Computed values

(10-10)-oriented Mg3PdAl3Ge2 surface in P-62m, t_film = 17.5 Å by r²SCAN → density of states within about 0.2 eV of the Fermi level 0.265 states/eV per atom
Sc2Te3 in P-1, Bi substituting for Te (4-fold site), 1 in 18 by GGA-PBEsol → substitution energy 1.80 eV
LiTl2SbCl6 in C2/m, Ti dopant on a Sb site (Ti_{Sb}), sublattice concentration 1/4 by GGA-PBEsol → substitution energy -2.96 eV
(101)-oriented Au8Al surface in I4/mmm, t_film = 10.8 Å by HSE → work function 4.97 eV
(11-20)-oriented ilmenite ZnSnO3 surface, t_film = 5.3 Å by HSE → calculated smallest direct gap 3.186 eV; vs lab value: bulk ZnSnO3 (R-3): band gap = 3.7 eV (powder, optical absorption)
CsCl-type RuSi in Pm-3m, Cu substituting for Ru, 1 in 16 by r²SCAN → lattice constant a 2.914 Å, mean distance from the doped site to its 8 nearest neighbours 2.505 Å, change in volume per atom -0.021 %
Y6Ta12ON23 in Cm by HISS → density of states within about 0.4 eV of the Fermi level 0.125 states/eV per atom
VCr3Rh20 in Fmm2 by SevenNet-0 (machine-learned potential) → transverse speed of sound in a polycrystal 2.140 km/s, elastic Debye temperature 299.3 K
Ag2HgGeS3Te in Cm, P dopant on a Te site (P_{Te}), sublattice concentration 1/4 by r²SCAN → substitution energy 0.82 eV
Cs2RuF2I4 in I4/mmm by r2SCAN0 → calculated band gap 2.50 eV
(100)-oriented Ru2CoAl3 surface in P4/nmm, t_film = 6.2 Å by HISS (remark: doubtful: it includes the strain energy of another functional's geometry) → surface energy 1.96 J/m2
(001)-oriented NpSb surface in Fm-3m, t_film = 12.2 Å by PBEsol+D3(BJ)-ATM → net moment 1.99 μB/atom